| formula | symmetry | system | functional | remark | result | experimental value |
|---|---|---|---|---|---|---|
| tetragonal SnCa6SiO2 | P4/mmm, no. 123 | +2.4% biaxial strain parallel to (110) | r2SCAN meta-GGA | - | ε⊥ (normal to the (110) plane) -1.130 % | - |
| orthorhombic Al3Ni | Pmmm, no. 47 | -2.4% biaxial strain parallel to (010) | r2SCAN+rVV10 | - | density of states within about 0.2 eV of the Fermi energy 0.399 states/eV per atom; Fermi velocity averaged over the Fermi surface 7.375 10⁵ m/s | - |
| monoclinic SnFBr | C2/m, no. 12 | - | HSE06 hybrid DFT | - | calculated smallest valence-to-conduction band gap at the same k-point 3.345 eV | - |
| L12 Ni3Ge | - | - | PET-OMat-S (machine-learned potential) | - | polycrystalline longitudinal elastic wave velocity vl 5.809 km s⁻¹; speed of sound (shear waves, polycrystal) 3.106 km s⁻¹; Debye temperature (elastic) 459.5 K | - |
| MgAu2SiS4 | I-42m | - | N12 | - | directionally averaged hole effective mass (harmonic mean) 0.482 m_e | - |
| SrO | Pm-3m | at 15 GPa | DFT (PBEsol) | - | CBM effective mass 0.45 m_e | SrO (Fm-3m) at ambient pressure: electron mass = 0.77 m_e (polaron, Hall mobility) |
| orthorhombic SnCdPb2Te4 | Cccm, no. 66 | - | r2SCAN meta-GGA | - | unit cell dimension a 9.017 Å; length of lattice vector b 12.76 Å; c-axis length 9.023 Å; calculated density 7.394 g/cm^3; mean nearest-neighbour distance 3.141 Å; minimum first-shell coordination distance d_min of Sn 3.151 Å | - |
| orthorhombic WNb3CN2 | Imm2, no. 44 | - | RPA@r2SCAN | - | E_f -0.72 eV per atom | - |
| Mo3S4Se2 | Cm | at 6 GPa | GFN1-xTB (tight binding) | doubtful | CBM effective mass 0.94 m_e | - |
| Pt3PdGe4 | Pm | - | OFR2 | doubtful: it includes the strain energy of another functional's geometry | E_f -0.47 eV per atom | - |
| tetragonal GaMn2Ta | P4/mmm, no. 123 | (001) biaxial strain, ε∥ = +3.6%, ε⊥ = 0 | rMS-RPBEl | - | density of states within about 0.2 eV of the Fermi energy 0.711 states/eV per atom; Fermi velocity averaged over the Fermi surface 2.839 10⁵ m/s; spin polarization near the Fermi level 17.77 %; maximum atom-resolved spin moment 2.509 Bohr magnetons | - |
| tetragonal Mg4Ca4Si3Ge | I4mm, no. 107 | +0.5% biaxial strain parallel to (001) | HSE06 hybrid DFT | - | ε⊥ (normal to the (001) plane) -0.327 % | - |
| YRuPO | P4/nmm | +1% biaxial strain in the (001) plane, other dimensions held | LDA+SOC | - | density of states within about 0.2 eV of the Fermi energy 0.307 states/eV per atom | - |
| alpha-GeSe | - | at 2 gigapascals | r2SCAN+rVV10 | - | G_VRH 25.84 GPa; Hill-averaged Young's modulus 64.09 GPa; enthalpy relative to the rock-salt phase -24.95 meV/atom; polycrystalline Poisson's ratio ν (Hill average) 0.240 | - |
| TiGeSi2O8 | P3 | - | DFT (PBEsol) | - | calculated E_gap 4.33 eV | - |
| monoclinic Pt2MoSe6 | C2/m, no. 12 | - | r2SCAN+rVV10 | - | unit cell dimension a 19.40 Å; length of lattice vector b 3.672 Å; c-axis length 5.467 Å; calculated density 8.185 g/cm^3; mean nearest-neighbour distance 2.526 Å; lattice angle β of the conventional cell 90.16 deg | - |
| SrCu2GeSb2 | P-3m1 | +1% biaxial strain in the (0001) plane | HSE06 hybrid DFT | - | calculated E_gap 0.00 eV | - |
| tetragonal NiFe2W | P4/mmm, no. 123 | -0.8% biaxial strain parallel to (001) | PBEsol+SOC | - | density of states within about 0.2 eV of the Fermi energy 0.829 states/eV per atom; maximum atom-resolved spin moment 1.013 Bohr magnetons; maximum on-site orbital magnetic moment (absolute value) 0.036 Bohr magnetons | - |
| hexagonal NbTaB4 | P6/mmm, no. 191 | - | r2SCAN+SOC | doubtful | density of states within about 0.4 eV of the Fermi energy 0.306 states/eV per atom | - |
| trigonal Pt4TaSe8Te2 | P3m1, no. 156 | - | rVV10 | - | calculated E_gap 0.00 eV | - |
| triclinic C8H8OS2 | P-1, no. 2 | +0.5% biaxial strain parallel to (001) | r2SCAN+D3(BJ)-ATM | - | atomic volume 10.4 Å³ per atom | unstrained C8H8OS2 (P-1): volume = 10.56 Å³/atom (123 K, diffraction) |
| orthorhombic Al4CuPtCa2 | Amm2, no. 38 | - | r2SCAN meta-GGA | - | density of states within about 0.2 eV of the Fermi energy 0.368 states/eV per atom; G_VRH 45.57 GPa; Hill-averaged Young's modulus 110.1 GPa; polycrystalline Poisson's ratio ν (Hill average) 0.208; polycrystalline longitudinal elastic wave velocity vl 5.101 km s⁻¹; speed of sound (shear waves, polycrystal) 3.096 km s⁻¹ | - |
| rhombohedral AlCuAg2Sc4 | R-3m, no. 166 | - | HSE03 | doubtful: differences from other cells or methods may come from unequal k-meshes, smearings or other settings | G_VRH 39.93 GPa; Hill-averaged Young's modulus 103.4 GPa; c11 147.0 GPa; c12 61.77 GPa; c13 43.75 GPa; c33 162.2 GPa | - |
| hexagonal CoY | P63/mmc, no. 194 | - | HSE06 hybrid DFT | - | E_f -0.22 eV per atom | - |
| tetragonal PbSbNO2 | P4/mmm, no. 123 | - | DFT (PBEsol) | - | lowest optical-branch frequency at the BZ center (negative for an imaginary mode) -147.0 cm-1 | - |
| C5H5ClIN | P21/m | -2.25% uniaxial strain along [001], other dimensions held | r2SCAN+D4 | - | directionally averaged hole effective mass (harmonic mean) 3.194 m_e | - |
| triclinic C3Se8 | P-1, no. 2 | at 1 gigapascals | r2SCAN meta-GGA | - | directionally averaged hole effective mass (harmonic mean) 0.867 m_e | - |
| trigonal SnTi3Zr3Hf | P3m1, no. 156 | - | PET-MAD-S 1.6 (machine-learned potential) | without LO-TO splitting | highest Γ-point phonon frequency 225 cm-1 | - |
| orthorhombic MgHg2O3 | Cmc21, no. 36 | - | SevenNet-l3i5 (machine-learned potential) | - | G_VRH 18.45 GPa; Hill-averaged Young's modulus 51.70 GPa; polycrystalline Poisson's ratio ν (Hill average) 0.401; polycrystalline longitudinal elastic wave velocity vl 3.715 km s⁻¹; speed of sound (shear waves, polycrystal) 1.508 km s⁻¹; Debye temperature (elastic) 201.1 K | - |
| hexagonal Cu4PdSr | P-6m2, no. 187 | (0001) biaxial strain, ε∥ = +1.5%, ε⊥ = 0 | DFT (PBEsol) | - | energy difference ΔE with respect to the unstrained lattice 3.171 meV/atom; mean in-plane stress σ∥ (positive = tensile) 3.080 GPa | - |
| tetragonal Ir4Fe3Si | I4/mmm, no. 139 | - | PBEsol+DMFT | not the ground state | largest long-lived d-shell local moment in the paramagnetic state 2.113 Bohr magnetons; maximum instantaneous local moment of a d shell 2.530 Bohr magnetons | - |
| orthorhombic Ni2SrO3 | Cmmm, no. 65 | - | HSE06 hybrid DFT | doubtful: it includes the strain energy of another functional's geometry | E_f -1.76 eV per atom | - |